Calculated properties

Formula; Space group; observed; Theory; Modulus of rigidity [GPa]; Young's modulus E [GPa]
monoclinic CoGe; P2_1/c; -; r2SCAN; 81; 201
rhombohedral SrSn2Bi2As2; R-3m; -; r2SCAN; 24; 57
NbN; P-62m; "NbN (hexagonal epsilon-NbN, P63/mmc): shear modulus 200.5 GPa (ceramic, 300 K, ultrasonic interferometry); NbN (hexagonal): Young's modulus 480 GPa"; r2SCAN; 177.7; 445
Ag2MoO5; I41/a; -; r2SCAN+U; 25; 67
monoclinic NaTlMgTiNbTe5; Pm; -; r2SCAN; 24; 61
orthorhombic NaNi4O8; Cmcm; -; r2SCAN; 36; 91
rhombohedral AgRhTe2; R3m; -; r2SCAN; 23; 63
monoclinic NaMnMoO5; Cm; -; r2SCAN+U; 25; 66